First-principles data

Task: estimate the PBE result for rock-salt scandium monobismuthide (Fm-3m) (under uniaxial strain of +1% in the [111] direction).
Answer: volume 27.8 Å³ per atom

Task: estimate the GFN1-xTB (tight binding) result for GeSi$_3$C$_3$Sn (P3m1) (under uniaxial strain of -1.6% in the [11-20] direction).
Answer: volume 14.2 Å³ per atom

Task: estimate the SevenNet-0 (machine-learned potential) result for Hf2Zr5N7 (R-3m).
Answer: volume 12.1 Å³ per atom

Task: estimate the LDA result for ZnTiAg$_2$ (Fm-3m).
Answer: volume 15.2 Å³ per atom

Q: What does CHGNet 0.3.0 (machine-learned potential) give for Cd$_3$PBi (P3m1) (at 2 GPa)?
A: The volume is 25.5 Å³ per atom.

Task: estimate the PW91 result for rock-salt gallium monoarsenide.
Answer: volume 20.0 Å³ per atom
Experimentally, GaAs (F-43m) has a volume of 22.59 Å³/atom (diffraction).

Q: What does SevenNet-l3i5+D3(BJ) (machine-learned potential) give for PbZn3Se2Te2 (Cm) (-1.2% biaxial strain in the (010) plane)?
A: The volume is 27.6 Å³ per atom.

Q: What does r2SCAN give for Nb$_4$VSe$_8$ (P6$_3$/mmc) (at 2 GPa)?
A: The volume is 20.2 Å³ per atom.

Q: What does r2SCAN give for LaGa$_2$ (P6/mmm) (under biaxial strain of +0.75% in the (0001) plane)?
A: The volume is 24.3 Å³ per atom.
Experiment gives unstrained LaGa2 (P6/mmm) a volume of 23.71 Å³/atom (diffraction).

Q: What does PBE give for Cd$_2$Zn$_3$S$_4$Se (R3m) (under biaxial strain of -1.2% in the (0001) plane)?
A: The volume is 22.8 Å³ per atom.

Q: What does PBEsol give for ScSb$_2$FeO$_6$ (R3m)?
A: The volume is 13.8 Å³ per atom.

Task: estimate the r2SCAN+D3(BJ) result for lanthanum hexaboride (Pm-3m) (at 10 GPa).
Answer: volume 9.6 Å³ per atom
Experiment gives LaB6 (Pm-3m) at ambient pressure a volume of 10.26 Å³/atom (diffraction).

Task: estimate the PBEsol result for CoNiB (Fmmm) (at 16 GPa).
Answer: volume 8.0 Å³ per atom

Task: estimate the LDA result for ZrTiC2 (P-6m2).
Answer: volume 11.0 Å³ per atom

Task: estimate the PBE result for Sr$_2$BiTaO$_6$ (P4/mmm).
Answer: volume 15.7 Å³ per atom

Q: What does SevenNet-0 (machine-learned potential) give for HfTiN$_2$ (P-6m2)?
A: The volume is 10.7 Å³ per atom.

Task: estimate the SevenNet-0 (machine-learned potential) result for Sr$_2$FeVO$_6$ (P4/mmm) (at 16 GPa).
Answer: volume 11.0 Å³ per atom

Task: estimate the rev-vdW-DF2 result for SnGe$_3$SSe$_3$ (Pm).
Answer: volume 23.9 Å³ per atom

Q: What does MACE-MPA-0 (machine-learned potential) give for Ba$_2$SrSi$_6$N$_2$O$_{12}$ (P3) (at 6 GPa)?
A: The volume is 13.0 Å³ per atom.

Q: What does PBEsol give for TiGeC$_2$ (P3m1)?
A: The volume is 12.5 Å³ per atom.

Q: What does PBEsol give for MnPtAs (P4$_2$/mmc)?
A: The volume is 17.7 Å³ per atom.

Q: What does LDA give for Ti2CoSi (F-43m)?
A: The volume is 12.7 Å³ per atom.

Q: What does r2SCAN give for TlYS$_2$ (R-3m)?
A: The volume is 26.2 Å³ per atom.

Task: estimate the PBE+D3(BJ) result for PbCdSeTe (Pmm2).
Answer: volume 37.0 Å³ per atom

Task: estimate the PET-OMat-S (machine-learned potential) result for Ga$_2$Al$_2$SbAs$_3$ (R3m).
Answer: volume 25.2 Å³ per atom

Task: estimate the r2SCAN result for LuBiAl2O6 (Fm-3m).
Answer: volume 10.1 Å³ per atom

Q: What does vdW-DF-cx give for Li$_2$TaSbO$_6$ (R3) (at 12 GPa)?
A: The volume is 9.9 Å³ per atom.

Q: What does PBE give for RuCoSi$_4$ (R-3m)?
A: The volume is 14.0 Å³ per atom.

Q: What does GFN1-xTB (tight binding) give for HfTi$_3$VN$_5$ (Cm) (under biaxial strain of +2% in the (100) plane)?
A: The volume is 9.1 Å³ per atom.

Task: estimate the PBEsol result for GaAlP2 (Pmn21) (-3% biaxial strain in the (001) plane).
Answer: volume 19.6 Å³ per atom

Task: estimate the MACE-MPA-0+D3(BJ) (machine-learned potential) result for 3R-WS2 (R3m) (+0.8% uniaxial strain along [11-20]).
Answer: volume 17.8 Å³ per atom
Measurements on unstrained WS2 (R3m) find a volume of 17.74 Å³/atom (diffraction).

Q: What does PET-OMat-S (machine-learned potential) give for TiW$_3$CN$_3$ (P3m1)?
A: The volume is 10.3 Å³ per atom.